First-principles data

Zn3Cd2HgS6 (Pm) by PBE0 → theoretical band gap Eg 2.89 eV
ordered In0.5Ga1.5O3 (R3) by HSEsol → theoretical band gap Eg 3.78 eV; vs expt.: In0.5Ga1.5O3 (alloy, monoclinic beta-Ga2O3 type (dominant), C2/m): band gap 4.55 eV (film)
Sn3Ge6Se2S4Te3 (Cm) by GGA-PBE → theoretical band gap Eg 0.38 eV
CuPt-ordered Ga0.5Al0.5As (R3m) by HSE06@PBE → theoretical band gap Eg 1.57 eV